Simulation summary

| Crystal | Symmetry | System | Theory | Remark | Result | experimental value |
|---|---|---|---|---|---|---|
| Sr₃RhSn₃ | C2/m | - | r2SCAN | - | magnetic moment 0.0 μB/atom | - |
| Ba3SrSb2O9 | P-1 | (012) surface | r2SCAN | - | surface energy 1.0 J/m2 | - |
| Mg₂TeSe | R3m | - | diffusion Monte Carlo on cohesion (with LDA's fixed nodes) | - | cohesive energy by diffusion Monte Carlo 3.31 eV per atom | - |
| TaCo₄Al₃ | I4/mmm | - | r2SCAN | - | magnetic moment 0.3 μB/atom | - |
| Li3TbTe3 | R-3 | (10-11) surface | r²SCAN+rVV10 | - | surface energy 0.5 J/m2 | - |
| cubic antiperovskite Sr₃AsN | - | - | diffusion Monte Carlo on cohesion (with LDA's fixed nodes) | - | cohesive energy by diffusion Monte Carlo 3.55 eV per atom | - |
| Na₂GeO₃ | Cmc2₁ | - | HSE06 | - | calculated least direct gap 5.16 eV; calculated band gap with spin-orbit coupling 4.92 eV | - |
| sulvanite Cu3VS4 | P-43m | - | r2SCAN | - | formation energy -0.7 eV/atom | - |
| NaTlBi₂ | P4/mmm | - | r2SCAN | - | magnetic moment 0.0 μB/atom | - |
| Al₈Sb₇P | F4̄3m | - | HSE06 | - | magnetic moment 0.0 μB/atom | - |
| CaNi₂GeAs | I4mm | - | r2SCAN | - | shear modulus 46 GPa; Young's modulus 119 GPa | - |
| Cd₄ZnSe₅ | R3m | - | HSE06+D3 | - | calculated band gap 1.6 eV | - |
| Ti2Cu | I4/mmm | (103) surface | r2SCAN | - | surface energy 2.1 J/m2 | - |
| Ta₂MnFe₃ | P6₃/mmc | - | r2SCAN | - | volume 14 Å³/atom | - |
| orthorhombic Mo₂NiB₂ | - | - | r2SCAN | - | magnetic moment 0.0 μB/atom | - |
| Hf3Te4 | P63/m | (11-20) surface | r2SCAN | - | work function 4.0 eV | - |
| MgCdGe2As4 | I-4 | - | G0W0 with spin-orbit coupling | - | calculated band gap 1.1 eV | - |
| Co3N | P6322 | - | r2SCAN | - | largest atomic moment 1.35 μB; magnetisation 0.00 T; size of the spin polarisation at Fermi level 0.00 %; lead of parallel spins over the best other order -21 meV per magnetic atom | - |
| Ni₂GeP | Pbcm | (010) face, non-spin-polarized | r2SCAN | - | work function 5.0 eV | - |
| Sc₄CoNi₂ | R3̄m | - | r2SCAN | not an altermagnet | spin polarisation of a current along its best direction 0.00 %; largest altermagnetic splitting 0.00 eV; mean altermagnetic splitting 0.000 eV | - |
| CaMgF4 | Cmc21 | - | HSE06 | - | calculated band gap 9.1 eV | - |
| CaCrF₅ | C2/c | - | r²SCANh | - | formation energy -3.7 eV/atom | - |
| V₂SiO₅ | I4₁/amd | - | the RPA on the bulk modulus (on r²SCAN's orbitals) | - | bulk modulus by the RPA 196 GPa | - |
| YMoFe11 | Imm2 | (013) surface | r2SCAN | - | surface energy 2.3 J/m2 | - |
| Cs2S3 | Cmc21 | - | r2SCAN | - | volume 35 Å³/atom | volume = 34.21 Å³/atom (diffraction) |
| AgCuI₂ | I4̄2d | - | r2SCAN | - | relative energy of the α-NaFeO2-type form 138 meV per atom | - |
| Ca₅(BO₃)₃F | Cm | - | r2SCAN | - | bulk modulus 96 GPa | - |
| Cd4MnS5 | R3m | - | HSE06 | - | calculated least direct gap 2.29 eV | - |
| C15 TaV₂ | - | - | r2SCAN | - | bulk modulus 208 GPa | bulk modulus = 194 GPa (C15, 298 K) |
| ScMn6Ge6 | P6/mmm | (0001) surface | r2SCAN | - | work function 5.0 eV | - |
| La₈GeAs₅ | I4̄ | - | r²SCAN+rVV10 | - | magnetic moment 0.0 μB/atom | - |
| Fe₁₃Si₃ | Pm3̄m | - | r2SCAN | - | volume 11 Å³/atom | - |